PET-OMat-S (machine-learned potential) gives RuIr$_2$NiSi$_8$ (#47) a volume of 15 Å³/atom.
WC gives selenium at the bismuth position in zincblende gallium bismuthide (#216) (12.5% Se-doped) a density of states within about 0.4 eV of the Fermi level of 0.182 states/eV per atom.
PBE+D4 predicts that a (110)-oriented surface of cesium chloride (CsCl) (#221) (film 8.4 angstroms in thickness) has an electron affinity of 1.0 eV.
RPBE gives CSi$_2$(100) (#44) (film 9.7 angstroms in thickness) an ionization energy of 5.2 eV.
As measured, AlAs (F-43m) has a volume of 22.67 Å³/atom (diffraction). DFT-PBEsol predicts that zincblende aluminum arsenide has a volume of 23 Å³/atom.
DFT-PBE gives pyrite-type rhodium diselenide(001) (film 12.2 angstroms in thickness) a surface energy of 0.4 J/m2.
DFT-PBEsol predicts that GaAlP$_2$(11-20) (#156) (film 3.9 angstroms in thickness) has an electron affinity of 3.7 eV.
Measurements on bulk InSb (cubic, F-43m) find a band gap of 0.18 eV (300 K). revTPSS predicts that zincblende indium(III) antimonide(110) (#216) (film 7.0 angstroms in thickness) has a calculated smallest direct gap of 0.898 eV.
DFT (LDA) gives PdZn(11-20) (#166) (film 8.5 angstroms in thickness) a work function of 4.9 eV.
DFT-r2SCAN predicts that Cd$_2$Zn$_2$PbGeO$_8$ (#25) (remark: doubtful: the cell and its end members may not have kept one structure) has an energy of mixing from CdZnPbO4 and CdZnGeO4 in the Pmma structure of 19.38 meV/atom.
DFT-r2SCAN predicts that HfSnS$_4$ (#74) has a lattice constant a of 7.295 Å, a lattice constant b of 7.346 Å and a lattice constant c of 10.51 Å.
DFT-PBEsol gives bismuth at the molybdenum position (site 1 of 2) in WMo$_3$N$_4$ (#164) (16.7% Bi-doped) a mean distance from the doped site to its 6 nearest neighbours of 2.736 Å and a change in volume per atom of 10.48 %.
r2SCAN+D4 gives a neutral H vacancy (site 1 of 2) in CuH2AsO4 (Pna21) (32-atom cell) a net spin moment of the cell of 1 μB and a largest spin moment on one atom of 0.293 μB.
DFT-r2SCAN predicts that chlorine at the sulfur position (next to 3 Cd and 1 Hg) in CdHgZnS$_3$ (#8) (1 out of 18) has a calculated widest gap near the Fermi level of 1.051 eV and a calculated gap between filled and empty levels of 0.000 eV.
DFT-PBE gives TaMoN$_2$(10-10) (#164) (film 9.9 angstroms in thickness) (remark: doubtful: it includes the strain energy of another functional's geometry) a surface energy of 2.0 J/m2.
HSE06@PBE gives a freestanding sheet of stannic oxide (SnO$_2$) a calculated widest gap near the Fermi level of 4.394 eV and a calculated gap between filled and empty levels of 4.394 eV.